SiO2 (space group P21); HSE06@PBE; computed smallest direct gap 7.424 eV; vs measured: SiO2 (P42/mnm): optical gap 8.75 eV (single crystal, 290 K, optical absorption threshold)
Y2Sc6AlInN10 (space group P1); PET-OMAD-S (machine-learned potential); V/N 11.7 A^3/atom
LuSiGeNbO8 (space group I-4m2); DFT (r2SCAN); V/N 11.3 A^3/atom
Pb2SSe (space group R-3m), (11-20) slab, 8.6 Å thick film; DFT-PBE; average nearest-neighbor distance 2.793 Å; extent of the slab's atomic coordinates along the surface normal 6.494 Å; minimum distance between any two atoms 2.754 Å